DFT results

Fe4Mn in I4/mmm by DFT-PBEsol -> D(E) averaged from about 0.2 eV below to about 0.2 eV above E_F 1.023 states/eV per atom, spin polarization near E_F 44.35 %, largest local magnetic moment (spin contribution) 2.215 μ_B
InGa3Se4 in P3m1, -0.5% biaxial strain in the (0001) plane by PBE+D3(BJ) -> lattice strain Δd/d_0 of the (0001) planes 0.313 %
Cd2AsI in P3m1 by DFT-PBEsol -> D(E) averaged from about 0.2 eV below to about 0.2 eV above E_F 0.152 states/eV per atom, avg. Fermi velocity v_F 4.351 10⁵ m/s
PtPd2Ni3Si3 in Amm2 by DFT (r2SCAN) -> D(E) averaged from about 0.2 eV below to about 0.2 eV above E_F 0.239 states/eV per atom
PbCdSeTe in R3m, +1.6% uniaxial deformation along [0001] by PBEsol0 -> theoretical direct band gap 1.807 eV
ZrPtS4, sheet, +2% uniaxial strain in its plane, at right angles to a shortest lattice vector by DFT-PBEsol -> lowest ω_opt(Γ) (< 0 if imaginary) -132.3 cm-1
Hf4CrN5 in I4/m by MS2 (remark: doubtful: the cells may be in different spin or electronic states, so their differences needn't come from the stated change) -> D(E) averaged from about 0.2 eV below to about 0.2 eV above E_F 0.328 states/eV per atom, spin polarization near E_F -2.74 %, largest local magnetic moment (spin contribution) 1.983 μ_B
t-tellurium, (10-10)-plane biaxial strain: -1.5% by PBE+D3(BJ) (remark: without LO-TO splitting) -> highest-frequency Γ mode without LO–TO splitting 130 cm-1; vs experiment: unstrained Te (P3221): highest zone-centre phonon 142 cm⁻¹ (Raman)
LuOs2Si2 in I4/mmm, (100)-plane biaxial strain: +3% by DFT (r2SCAN) -> D(E) averaged from about 0.2 eV below to about 0.2 eV above E_F 0.580 states/eV per atom, energy relative to the unstrained structure 27.35 meV per atom, mean in-plane stress σ_∥ (positive = tensile) 8.443 GPa
V6Co6C in Fd-3m by DFT-PBE -> formation energy per atom -0.19 eV/atom
rutile GeO2 in P42/mnm, -2% uniaxial strain along [100] by DFT-PBEsol -> c-axis lattice parameter 2.895 angstrom, crystal density 6.187 g/cm³, nearest-neighbor distance averaged over all atoms 1.886 angstrom, smallest first-neighbour distance of oxygen 1.886 angstrom, longest O–X distance (X = first-shell neighbor) 1.907 angstrom, strain averaged over the two transverse directions 0.665 %; vs experiment: unstrained GeO2 (tetragonal, P42/mnm): a = 4.4, c = 2.9 Å, density 6.24 g/cm³
Ba2NiMoSe6 in Fm-3m by revTPSS -> D(E) averaged from about 0.2 eV below to about 0.2 eV above E_F 0.746 states/eV per atom, spin polarization near E_F 20.91 %, largest local magnetic moment (spin contribution) 1.091 μ_B
ordered Mg0.5Cd0.5CoO2 in Pm by PET-OMat-S (machine-learned potential) (remark: not the ground state) -> volume 13.4 Å³ per atom
cubic boron arsenide in F-43m by DFT-PBE (remark: without LO-TO splitting) -> highest-frequency Γ mode without LO–TO splitting 679 cm-1; vs experiment: highest zone-centre phonon 697.7 cm⁻¹ (zinc blende, single crystal, Raman spectroscopy)
Ca2LaSiP in P4mm by DFT-PBEsol -> formation energy per atom -0.36 eV/atom
CdSc2S4 in I-4, same cell size and shape as CdAl2S4 by DFT-PBE -> lowest ω_opt(Γ) (< 0 if imaginary) 70.12 cm-1, relative permittivity ε_r (electronic contribution, averaged over directions) 6.052, direction-averaged n(0) 2.460, birefringence n_∥ − n_⊥ relative to the optic axis -0.056
Na4OI2 in I4/mmm by SevenNet-l3i5 (machine-learned potential) -> formation energy per atom -1.34 eV/atom
ordered Ta0.5Nb0.5P in Imm2 by DFT-PBE (remark: without LO-TO splitting) -> highest-frequency Γ mode without LO–TO splitting 391 cm-1
LaLuAl2O6 in P21/c by SevenNet-l3i5 (machine-learned potential) -> volume 13.0 Å³ per atom
ordered Mg0.25Cd0.5Zn0.25S in Cm by vdW-DF-C09 -> volume 23.2 Å³ per atom
ordered GaP0.6As0.4 in R3m, (0001)-plane biaxial strain: -2.25% by PET-MAD-S 1.6 (machine-learned potential) -> volume 20.5 Å³ per atom
Se in Pm-3m by PBE+D3 -> D(E) averaged from about 0.2 eV below to about 0.2 eV above E_F 0.492 states/eV per atom, avg. Fermi velocity v_F 16.14 10⁵ m/s
ordered CuIn0.5Al0.5O2 in C2/m, +1.6% uniaxial deformation along [010] by DFT (LDA) -> longest O–X distance (X = first-shell neighbor) 2.161 angstrom, strain averaged over the two transverse directions -0.343 %
Li2TaPO6 in R3 by HSE06+D3(BJ) -> theoretical direct band gap 5.497 eV
WTiSi2 in Pmc21 by DFT-PBE -> D(E) averaged from about 0.2 eV below to about 0.2 eV above E_F 0.698 states/eV per atom
Ge3Si5 in Cmm2, +0.8% uniaxial strain along [010] by DFT-PBEsol (remark: without LO-TO splitting) -> highest-frequency Γ mode without LO–TO splitting 482 cm-1
ordered YScAl0.5In0.5N3 in P2/m, (001) plane strained biaxially by -4.5%, remaining dimensions unchanged by DFT-PBEsol (remark: doubtful) -> hole effective mass (harmonic mean over directions) 0.433 m0
CoNiGe2 in Pmn21 by DFT-PBE -> D(E) averaged from about 0.2 eV below to about 0.2 eV above E_F 0.402 states/eV per atom
ZrSiO4 in P321, on the lattice of GeSiO4 by DFT (r2SCAN) -> hole effective mass (harmonic mean over directions) 3.947 m0
MnZn3 in P4/mmm, (001) plane strained biaxially by +1.6%, remaining dimensions unchanged by DFT-PBE -> nearest-neighbor distance averaged over all atoms 2.690 angstrom, smallest first-neighbour distance of zinc 2.690 angstrom, longest Zn–X distance (X = first-shell neighbor) 2.786 angstrom
AuGaTe2 in C2/m by DFT-PBE -> formation energy per atom -0.12 eV/atom
Ge2Ga2Te5 in P-3m1 by r2SCAN+rVV10 (remark: doubtful: the k-mesh, or the interpolation on it, may be too coarse) -> D(E) averaged from about 0.2 eV below to about 0.2 eV above E_F 0.313 states/eV per atom